First-principles data

InB$_{4}$N$_{5}$ (I-4m2) / LDA (remark: doubtful) / hole mass (harmonic mean over directions) 0.928 m_e
tetragonal SiS$_{2}$, uniaxial strain ∥ [110]: +1.5% / r²SCAN / lattice constant a 5.592 Å / lattice constant c 8.618 Å / density 2.273 g/cm³ / mean distance to the nearest neighbour 2.136 Å / shortest distance from Si to its first shell of neighbours 2.136 Å / longest distance from Si to its first shell of neighbours 2.137 Å [observed: unstrained SiS2 (I-42d): a = 5.42, c = 8.718 Å (diffraction); unstrained SiS2 (Ibam): density 2 g/cm³]
LiYSeTe (P3m1) / PBEsol / long-wavelength refractive index (mean over directions) 2.588 / birefringence (extraordinary less ordinary index) -0.459
Sn$_{3}$N$_{4}$ (R-3m) / PBEsol / lowest optical phonon at the zone centre (negative if imaginary) -79.55 cm⁻¹
GaAl$_{3}$P$_{2}$Sb$_{2}$ (P-4m2) / PBEsol / calculated band gap 0.7 eV
Ag$_{4}$I$_{3}$Cl (Pm-3m) / GFN1-xTB (tight binding) / electron effective mass 0.49 m_e
IrPTe (P2$_{1}$3) / PBEsol / Poisson's ratio (Hill average) 0.245 / longitudinal speed of sound in a polycrystal 5.457 km/s / transverse speed of sound in a polycrystal 3.171 km/s / elastic Debye temperature 398.1 K
Sr$_{3}$AsFBr$_{2}$ (P4/mmm) / r²SCAN / volume 33 Å³/atom
Ba$_{2}$LaTaO$_{6}$ (C2/m) / r2SCAN+D3(BJ) / volume 16 Å³/atom
MgZnO$_{2}$ (Cmmm), biaxial ε$_{∥}$ = +0.5%, (001) plane / PBEsol / calculated band gap 2.0 eV [observed: Mg0.5Zn0.5O (alloy): band gap 4.5 eV (film)]
TiZr$_{2}$MoN$_{4}$ (P3m1) / HSE06 (remark: doubtful) / volume 11 Å³/atom
Ca3AlO (Pm-3m), on the lattice of Ca3InO / r2SCAN+rVV10 / density of states within about 0.2 eV of the Fermi level 0.649 states/eV per atom